{"compound": "AlHfFe₂", "space_group": "Fm-3m", "method": "r²SCAN", "atomic volume [Å^3/atom]": 14}
{"compound": "Ti4Pd20AgAu11In4", "space_group": "P-1", "method": "r²SCAN", "atomic volume [Å^3/atom]": 16}
{"compound": "La₁₆O₂₅", "space_group": "P1", "method": "r²SCAN", "atomic volume [Å^3/atom]": 18}
{"compound": "VCrAl₃SiO₁₂", "space_group": "P-1", "method": "r²SCAN", "atomic volume [Å^3/atom]": 11}
{"compound": "Ir₂Si", "space_group": "Fm-3m", "method": "r²SCAN", "atomic volume [Å^3/atom]": 15}
{"compound": "RhZrSb", "space_group": "Pnma", "method": "r²SCAN", "atomic volume [Å^3/atom]": 19}
{"compound": "Mo₈OsMg₂₃O₄₈", "space_group": "P1", "method": "HSE", "atomic volume [Å^3/atom]": 10}
{"compound": "Pt2PbSn", "space_group": "P-6m2", "method": "GGA-PBEsol", "atomic volume [Å^3/atom]": 21}
{"compound": "SnPdS", "space_group": "Pca2₁", "method": "r²SCAN+rVV10", "atomic volume [Å^3/atom]": 19}
{"compound": "Pt₈Ba₂Rb", "space_group": "R3m", "method": "r²SCAN", "atomic volume [Å^3/atom]": 22}
{"compound": "ZrMgSr₃O₆", "space_group": "R-3c", "method": "r²SCAN", "atomic volume [Å^3/atom]": 15}
{"compound": "Zr2Hg4In2N", "space_group": "P-3m1", "method": "r²SCAN+rVV10", "atomic volume [Å^3/atom]": 21}
{"compound": "VLiO₃", "space_group": "C2/c", "method": "r²SCAN", "atomic volume [Å^3/atom]": 13}
{"compound": "Sc₃CsS₅", "space_group": "C2/m", "method": "r²SCAN+rVV10", "atomic volume [Å^3/atom]": 24}
{"compound": "VAl₅Hg₂Rb₈Te₁₆", "space_group": "P-42m", "method": "r²SCAN+rVV10", "atomic volume [Å^3/atom]": 34}
{"compound": "Ba2RuTaO6", "space_group": "Fm-3m", "method": "r²SCAN", "atomic volume [Å^3/atom]": 13}
{"compound": "Zr₂CuN₂Se₂", "space_group": "P2/m", "method": "GGA-PBEsol", "atomic volume [Å^3/atom]": 16}
{"compound": "Li4Ca3Ge2N6", "space_group": "C2/m", "method": "r²SCAN+rVV10", "atomic volume [Å^3/atom]": 12}
{"compound": "GaAsO₃", "space_group": "P-1", "method": "r²SCAN+rVV10", "atomic volume [Å^3/atom]": 15}
{"compound": "TiO2", "space_group": "Pbcn", "method": "r²SCAN", "atomic volume [Å^3/atom]": 10, "expt.": "TiO2 (P42/mnm): volume = 10.40 Å³/atom (diffraction)"}
{"compound": "W₄Bi₁₁LuTe₄O₄₂", "space_group": "P1", "method": "r²SCAN+U", "atomic volume [Å^3/atom]": 13}
{"compound": "LuTiSi", "space_group": "P4/nmm", "method": "r²SCAN", "atomic volume [Å^3/atom]": 19}
{"compound": "Na₂B₅C₂N₃", "space_group": "C222₁", "method": "r²SCAN", "atomic volume [Å^3/atom]": 11}
{"compound": "La4AlTe3", "space_group": "I4/mmm", "method": "r²SCAN", "atomic volume [Å^3/atom]": 34}